Computed values

compound  space group  case  method  remark  result  expt.
K3F2Br  Immm  +4.5% strain along [100], no Poisson relaxation  r²SCAN  without LO-TO splitting  maximum zone-center phonon frequency (no LO-TO splitting) 220 cm-1  -
Ti2Rh2AsP  P-4m2  lattice parameters set to Zr2Rh2AsP values  HSE06  -  calculated minimum vertical band gap 1.570 eV  -
NbO  Pm-3m  +3% biaxial (110) strain at constant perpendicular cell length  PBEsol+DMFT  -  maximum dynamically screened moment of a d shell in the paramagnetic state 0.141 Bohr magnetons; largest unscreened (instantaneous) d-shell local moment 1.593 Bohr magnetons; quasiparticle mass enhancement 1.148  -
orthorhombic Cu2GeSe3  Imm2  biaxially strained by +1% in the (001) plane  PBEsol  without LO-TO splitting  maximum zone-center phonon frequency (no LO-TO splitting) 259 cm-1  -
Rb2Li2SnO4  C2/m  -  HSE06  -  calculated minimum vertical band gap 4.583 eV  -
Pb4CdTeSe4  I4/m  -  HSE06  -  calculated minimum vertical band gap 1.351 eV  -
KAgAcScSe4  P2/m  -  MACE-MPA-0 (machine-learned potential)  -  bulk modulus B 40 GPa  -
MgHgS2  P-4m2  -  PBEsol  -  electron effective mass m* 0.14 m_0  -
Zn2SnSiSbAs3  P1  -  SevenNet-l3i5 (machine-learned potential)  -  volume per atom 26 A^3/atom  -
Nb4VN5  Amm2  -  vdW-DF-cx  -  volume per atom 10 A^3/atom  -
Ba2SH2  I4/mmm  -  HSE06  -  lattice constant a 4.072 Å; unit-cell parameter c 13.74 Å; crystal density 4.499 g/cc; average distance from each atom to its closest neighbor 2.771 Å; average bond length from S to its 8 closest atoms 3.393 Å  -
AlGa3N3As  Cm  -  r²SCAN  -  min. optical phonon freq. at Γ (imag. as negative) 81.97 cm-1  -
Zn2SeS  P-4m2  superlattice, 3/3 stacking  HSE06  -  calculated band gap 2.7 eV  -
LaTiPt2Ga  I-4m2  -  MS-PBEl  -  heat of formation -1.0 eV/atom  -
TiCu3  Pmmn  -2% [010] uniaxial strain  EAM (force field)  without LO-TO splitting  maximum zone-center phonon frequency (no LO-TO splitting) 283 cm-1  -
fluorite-type NiSi2  -  +2% biaxial (001) strain at constant perpendicular cell length  r²SCAN+rVV10  -  N(E) within ~0.2 eV of EF 0.279 states/eV per atom; average band velocity magnitude at EF 6.764 10⁵ m/s; directionally averaged bare plasma frequency 5.444 eV; ωp (basal plane) 5.479 eV; c-axis Drude plasma frequency 5.373 eV; product of resistivity and electron mean free path, averaged over directions 13.74 10⁻¹⁶ Ω m²  unstrained NiSi2 (Fm-3m): plasma energy = 4.6 eV